Calculated properties

According to r2SCAN meta-GGA, Ti3Nb2Al in P-3m1 has a mean atomic volume of 17 Å^3/atom.
At the r2SCAN meta-GGA level, Hf1 Pt4 Ta1 in Amm2, No. 38 shows a mean atomic volume of 17 Å^3/atom.
At the r2SCAN meta-GGA level, Cd1 Hg1 I4 in P$\bar{4}$m2, No. 115 shows a mean atomic volume of 43 Å^3/atom.
At the r2SCAN meta-GGA level, Ge3 Nd1 Rh1 in I4mm, No. 107 shows a mean atomic volume of 19 Å^3/atom.
According to HSE06+D3, Ge1 Li2 Sr1 Te4 in I$\bar{4}$2m, No. 121 has a mean atomic volume of 28 Å^3/atom.
According to r2SCAN meta-GGA, Bi1 S1 Y2 in R$\bar{3}$m, No. 166 has a mean atomic volume of 26 Å^3/atom.
At the r2SCAN meta-GGA level, siliceous ferrierite (SiO2) in Immm shows a mean atomic volume of 19 Å^3/atom. Experiment gives SiO2 (P3221) a volume of 12.56 Å³/atom (diffraction).
At the r2SCAN meta-GGA level, Gd1 O6 Ti2 Tl1 in Cmc2$_1$, No. 36 shows a mean atomic volume of 13 Å^3/atom.
According to r2SCAN meta-GGA, Ca1 Hf1 O3 in R3c, No. 161 has a mean atomic volume of 13 Å^3/atom.
According to r2SCAN meta-GGA, As1 Ni1 Zn1 in F$\bar{4}$3m, No. 216 has a mean atomic volume of 15 Å^3/atom.
According to r2SCAN meta-GGA, C3 N1 Ti4 in R$\bar{3}$m, No. 166 has a mean atomic volume of 10 Å^3/atom.
According to r2SCAN meta-GGA, Ba3Bi3TaO12 in R-3m has a mean atomic volume of 16 Å^3/atom.
At the HSE06+D3 level, Ir1 Si1 Te3 in R$\bar{3}$, No. 148 shows a mean atomic volume of 24 Å^3/atom.
According to r2SCAN meta-GGA, Ag2 Se4 Si1 Zn1 in I$\bar{4}$, No. 82 has a mean atomic volume of 24 Å^3/atom.
At the r²SCAN+rVV10 level, In1 N1 O8 Zn4 in P2$_1$, No. 4 shows a mean atomic volume of 12 Å^3/atom.
According to r²SCAN+rVV10, B1 C1 P1 Si1 in R3m, No. 160 has a mean atomic volume of 11 Å^3/atom.
According to r²SCAN+rVV10, Na2Ca2N in P-3m1 has a mean atomic volume of 28 Å^3/atom.
According to r2SCAN meta-GGA, H6 P6 Si22 Zn1 in R$\bar{3}$, No. 148 has a mean atomic volume of 21 Å^3/atom.
According to r²SCAN+rVV10, K1 Ta1 Te2 in P6$_3$/mmc, No. 194 has a mean atomic volume of 28 Å^3/atom.
According to HSE06 hybrid DFT, Ca1 Li2 O4 Ti1 in I$\bar{4}$2m, No. 121 has a mean atomic volume of 11 Å^3/atom.
According to r2SCAN meta-GGA, Ga1 N1 Sc3 in Pm$\bar{3}$m, No. 221 has a mean atomic volume of 17 Å^3/atom.
According to r²SCAN+rVV10, LiGeB6 in Cmce has a mean atomic volume of 9 Å^3/atom.
According to r²SCAN+rVV10, Ge1 In1 S3 in P$\bar{3}$1m, No. 162 has a mean atomic volume of 22 Å^3/atom.
At the r²SCAN+rVV10 level, Sc5 Si1 Te5 in C2/m, No. 12 shows a mean atomic volume of 26 Å^3/atom.